Simulation summary

Task: estimate the vdW-DF-cx result for Al2AsPSe6Te2 [P1, #1].
Answer: calculated Eg^dir 0.652 eV

Q: What does PBEsol+D3 give for NaSr2LaSe4 [P2/m, #10] (constrained to the NaSr2LaS4 lattice)?
A: The calculated Eg^dir is 1.074 eV.

Q: What does HSE give for InGa3AlP5 [Imm2, #44]?
A: The calculated Eg^dir is 2.121 eV.

Task: estimate the GGA-PBEsol result for HgCd2Te3 [Pmn2_1, #31] (remark: doubtful: the gap is so narrow that the bands may be crossed or inverted).
Answer: calculated Eg^dir 0.077 eV

Q: What does DD-RSH-CAM give for CsBiTe2 [R-3m, #166]?
A: The calculated Eg^dir is 1.812 eV.

Task: estimate the DSH result for GaPO4 [I-4, #82].
Answer: calculated Eg^dir 10.03 eV
Measurements on GaPO4 (P3121) find a band gap of 7.1 eV.

Q: What does DD-RSH-CAM give for Cs2KTlCl6 [Fm-3m]?
A: The calculated Eg^dir is 5.733 eV.

Q: What does WC give for Al7P2Sb5 [R3m, #160]?
A: The calculated Eg^dir is 0.240 eV.